Calculations on GaAl3PAs3 (Cm, No. 8) (-1% (010) biaxial strain) with DFT-PBEsol (remark: without LO-TO splitting) yield a highest zone-center phonon of 422 cm-1.
Calculations on Ga2AlP3 (I-4m2, No. 119) (pressurized to 4.5 GPa) with DFT-PBEsol yield a volume of 19.3 Å³/atom.
With CHGNet 0.3.0 (machine-learned potential), we obtain for MnAlF5 (Immm, No. 71) (+1.6% (100) biaxial strain) a volume of 13.0 Å³/atom. As measured, unstrained MnAlF5 (Cmcm) has a volume of 12.03 Å³/atom (diffraction).
Calculations on Rh2Ga2Ge (P-3m1) with MACE-MPA-0 (machine-learned potential) yield a volume of 16.1 Å³/atom.
Calculations on NaInSe2 (P-3m1, No. 164) with DFT (r2SCAN) yield a lattice constant a of 3.981 Å, a lattice constant c of 7.042 Å, a density of 5.081 g/cm³ and a mean distance to the nearest neighbour of 2.838 Å.
With TASK, we obtain for KNaIn2IBr3 (Pm, No. 6) an electron effective mass of 0.85 m_e.
With PET-MAD-S 1.6 (machine-learned potential), we obtain for BaSr2Pb3Se5S (P1) a formation energy of -1.54 eV/atom.
With DFT-PBEsol, we obtain for CsScSTe (R3m, No. 160) an elastic Debye temperature of 241.3 K.